HgBr<sub>2</sub> (mercuric bromide) (Cmc2<sub>1</sub>), under 3 GPa pressure | rev-vdW-DF2 | average volume per atom 27.0 Å3/atom [measured: HgBr2 (Cmc21) at ambient pressure: volume = 32.73 Å³/atom (diffraction)]